formula; symmetry; system; measured; functional; remark; result
rhombohedral InGaMgSe₄; R3m; -; -; hybrid DFT (HSE06); -; electron effective mass 0.14 m_e
rhombohedral Si₇C₅Ge₂; R3m; -; -; rVV10; -; volume 14.0 Å³/atom
3R-ScCuO₂; -; under biaxial strain of +3% in the (11-20) plane; -; hybrid DFT (HSE06); -; strain normal to the (11-20) plane -1.940 %
WMo2Se4Te2; P3m1; -; -; r2SCAN+D3(BJ); -; hole mass (harmonic mean over directions) 0.915 m_e
orthorhombic Nb₃VO₈F₄; Pmm2; -; -; GW (G₀W₀@r2SCAN); -; computed band gap 3.38 eV
orthorhombic V₂Ir₅Mn; Amm2; -; -; DFT (PBEsol); -; computed band gap 0.00 eV
orthorhombic Mn₃Sn₂; Pnma; under biaxial strain of -1.5% in the (001) plane; -; DFT (PBEsol); -; magnetic moment 1.27 μB/atom
Fe4Ir2GaGe; P-4m2; -; -; HSEsol; -; computed band gap 0.00 eV
zircon-type ScVO4; I41/amd; -3.6% uniaxial strain along [001]; unstrained ScVO4 (I41/amd): optical gap 3.49 eV (77 K, lowest band of the luminescence excitation spectrum); r2SCANh; -; computed band gap 4.08 eV
trigonal MgIn₂SnO₆; P-3m1; keeping the MgGa₂SnO₆ lattice; -; r2SCAN+D3(BJ); -; median energy of the optical transitions 8.587 eV
orthorhombic Bi₂TeO₆; Aea2; under biaxial strain of -0.75% in the (001) plane; -; DFT (PBEsol); -; volume 13.4 Å³/atom
NbWRuCo5; Pmm2; -; -; DFT (r2SCAN); doubtful: the average over energy may be far from the value at the Fermi level itself, and can even change the other way; density of states within about 0.2 eV of the Fermi level 0.737 states/eV per atom
orthorhombic dimanganese boride; Fddd; under biaxial strain of +1.5% in the (100) plane; -; MACE-MPA-0 (machine-learned potential); -; "energy relative to the unstrained cell 5.524 meV/atom; mean in-plane stress, positive in tension 6.469 GPa"
monoclinic Hf₂ZrTiO₈; Pm; uniaxial [001] strain of +3%; -; hybrid DFT (HSE06); -; computed smallest direct gap 5.259 eV
trigonal Cd₄SeTe₃; P3m1; -; -; HSE12; -; computed band gap 1.49 eV
orthorhombic Lu₃SiN; Cmcm; -; -; MACE-MPA-0 (machine-learned potential); -; "shear modulus (Hill average) 68.15 GPa; Young's modulus (Hill average) 170.2 GPa; Poisson's ratio (Hill average) 0.249; longitudinal speed of sound in a polycrystal 4.527 km/s; transverse speed of sound in a polycrystal 2.617 km/s; elastic Debye temperature 324.6 K"
Sc2In3YP6; P3m1; -; -; DFT (PBEsol); -; density of states within about 0.4 eV of the Fermi level 0.239 states/eV per atom
pyrite-type PtP2; Pa-3; -; volume 15.40 Å³/atom (diffraction); DFT (PBEsol); -; volume 15.4 Å³/atom
monoclinic Na₂YScTe₄; P2/m; -; -; DFT (PBEsol); doubtful; electron effective mass 0.52 m_e
Sb2GaP2As; Imm2; -; -; DFT (PBEsol); -; density of states within about 0.2 eV of the Fermi level 0.288 states/eV per atom
hexagonal LaPd₄Zn; P-6m2; -; -; hybrid DFT (HSE06); -; computed band gap 0.00 eV
tetragonal Ti₈Ir; I4/mmm; at 12 GPa; -; MS0; -; density of states within about 0.2 eV of the Fermi level 1.535 states/eV per atom
tetragonal Au₄S₃; I4₁/amd; -; -; DFT (r2SCAN); -; density of states within about 0.4 eV of the Fermi level 0.422 states/eV per atom
tetragonal Zr₂CuAu₃; P4mm; -; -; mBEEF; -; density of states within about 0.2 eV of the Fermi level 0.514 states/eV per atom